* Ga₂Mg₆Ca₃Sr [R3m]: PBEsol polycrystalline longitudinal sound velocity 4.848 km/s, shear sound speed (polycrystalline) 2.836 km/s, Debye temperature (elastic) 316.7 K
* BiNa₅F₈ [C2/m]: r²SCAN density 3.628 g cm⁻³, average nearest-neighbor distance 2.233 angstrom, lattice parameter along the a axis 11.56 angstrom, unit cell dimension b 6.678 angstrom, unit-cell edge length c 6.833 angstrom, β angle of the conventional unit cell 124.4 degrees
* AlInCu₂Te₂Se₂ [P1]: PET-OMAD-S (machine-learned potential) min. optical phonon freq. at Γ (imag. as negative) 53.01 1/cm
* CoGa2Se4 [I-42m], on the lattice of MnGa2Se4: HSE06 highest spin moment of any atom 2.611 μB
* Mg₂BN₂Cl [C2/c]: PBEsol static dielectric constant ε0 8.8
* B19 TiAu [Pmma], -3% biaxial strain in the (100) plane: r²SCAN maximum distance from Ti to its first-shell neighbors 2.915 angstrom, out-of-plane strain normal to (100) 2.052 %
* Ag₂Se [P2₁2₁2₁]: PBEsol calculated band gap 0.00 eV; vs experimental value: band gap 0.15 eV (orthorhombic)
* CuSiSO₂ [Pmc2₁], at 4 GPa: rMS-RPBEl (remark: doubtful: the k-mesh, or the interpolation on it, may be too coarse) highest spin moment of any atom 0.258 μB
* BiPtBaO₆ [P312], -1% uniaxial strain parallel to [112̄0]: r²SCAN (remark: without LO-TO splitting) highest phonon wavenumber at q = 0 (without LO–TO splitting) 638 1/cm
* Hg₂SeTe [I4̄2d]: PBEsol modulus of rigidity (Hill average) 14.18 GPa, E_VRH 38.60 GPa, elastic modulus C11 56.73 GPa, elastic modulus C12 41.13 GPa, elastic modulus C13 41.29 GPa, elastic modulus C33 56.57 GPa
* Co₄ScMg [F4̄3m]: OFR2 magnetic moment per atom 0.79 μB/atom
* ZnCd₃Se₃Te [Cm], +0.75% uniaxial strain parallel to [100]: LDA calculated minimum direct band gap 0.162 eV
* Pb₃SnSTeSe₂ [Pmm2], -1% uniaxial strain parallel to [100]: HSE06 calculated minimum direct band gap 0.703 eV
* Cr3Si-type RhNb₃, +0.75% isotropic strain within the (001) plane: PET-MAD-S 1.6 (machine-learned potential) (remark: without LO-TO splitting) highest phonon wavenumber at q = 0 (without LO–TO splitting) 289 1/cm
* Ba3Mg3Pd3Zn2Cd [Cm]: AM05 electronic DOS in a window of about ±0.4 eV centered on the Fermi energy 0.559 states/eV per atom
* NbYSi [P4/nmm]: PET-MAD-S 1.6 (machine-learned potential) average volume per atom 20.7 Å³ per atom
* Zn₂BeMgS₄ [P3m1]: r²SCAN (remark: without LO-TO splitting) highest phonon wavenumber at q = 0 (without LO–TO splitting) 588 1/cm
* Zn₃MgO₄ [I4̄2m], +1% uniaxial strain parallel to [100]: GW (G0W0@HSE06) calculated minimum direct band gap 3.793 eV; vs experimental value: Mg0.25Zn0.75O (alloy, wurtzite, P63mc): band gap 3.8 eV (film, 300 K, optical absorption)
* Ti3S4Te2 [P-3m1]: HSE06 calculated band gap 0.00 eV
* SnZn₂SiN₄ [I4̄], -2% isotropic strain within the (001) plane: PBEsol E(ε) − E(0) 6.571 meV per atom, mean biaxial stress (tension positive) -4.602 GPa
* TlLiCu2Br4 [I222]: PBEsol min. optical phonon freq. at Γ (imag. as negative) 22.80 1/cm, average high-frequency dielectric constant 4.604, n∞ (orientational average) 2.146
* Bi₂Mn [Pnnm]: PBEsol (remark: not the ground state) density 10.55 g cm⁻³, average nearest-neighbor distance 2.730 angstrom, lattice parameter along the a axis 6.026 angstrom, unit cell dimension b 6.916 angstrom, unit-cell edge length c 3.572 angstrom, ⟨dNN⟩ (Bi site, 3-fold coordination) 2.734 angstrom
* AlGa₅N₆ [P3m1]: GAM average high-frequency dielectric constant 5.305, n∞ (orientational average) 2.303, ne − no -0.004
* MgCN₂ [P6₃/mmc], at 3 GPa: PBEsol (remark: without LO-TO splitting) highest phonon wavenumber at q = 0 (without LO–TO splitting) 2302 1/cm